Calculations on VFe2As3 in Pm with PBE yield a largest spin moment on one atom of 1.700 μB.
With HSEsol, we obtain for LaTiAl2O6 in I-42m (at 1.5 GPa) a largest spin moment on one atom of 0.747 μB.
Calculations on Ba4MnO5 in I4/m with r2SCAN yield a largest spin moment on one atom of 4.540 μB.
Calculations on cubic perovskite NiKF3 in Pm-3m with r2SCAN yield a largest spin moment on one atom of 1.714 μB. Experimentally, NiKF3 (Pm-3m) has an ordered moment of 1.9 μB (perovskite, for Ni, neutron diffraction).
Calculations on Fe4Ti2Mn2Ge7 in I4/mmm with PBE yield a largest spin moment on one atom of 3.240 μB.
Calculations on BaLa3Cr4O12 in Pm with PBE+U yield a largest spin moment on one atom of 2.860 μB.
With PBEsol, we obtain for VTi2HfO8 in P2 a largest spin moment on one atom of 0.702 μB.
With PBE, we obtain for FeBiSc2O6 in Cm a largest spin moment on one atom of 3.934 μB.
Calculations on FeCl2 in C2/m (+1.5% [010] uniaxial strain) with HSEsol (remark: not the ground state) yield a largest spin moment on one atom of 3.638 μB. In experiments on unstrained FeCl2 (rhombohedral, R-3m), the ordered moment is 4.5 μB (for Fe, neutron diffraction).
Calculations on MnAs2O6 in P-31m with RPBE yield a largest spin moment on one atom of 4.628 μB.
With WC, we obtain for gamma-HMnO2 in P21/c (at 16 GPa) a largest spin moment on one atom of 3.288 μB.
With PBE, we obtain for Al12Mn4LuMg12 in I-42m a largest spin moment on one atom of 3.470 μB.
With PBE, we obtain for TiMnO3 in Imma (remark: not the ground state) a largest spin moment on one atom of 4.244 μB. In experiments on TiMnO3 (R-3), the ordered moment is 4.55 μB (powder, for Mn, 4.2 K, neutron diffraction).
With LDA, we obtain for MnSe in P63/mmc a largest spin moment on one atom of 4.137 μB.
Calculations on Cs2KCr2F9 in P63/mmc with r2SCAN yield a largest spin moment on one atom of 2.840 μB.
With HSEsol, we obtain for TaPb2CeO6 in R3 a largest spin moment on one atom of 0.972 μB.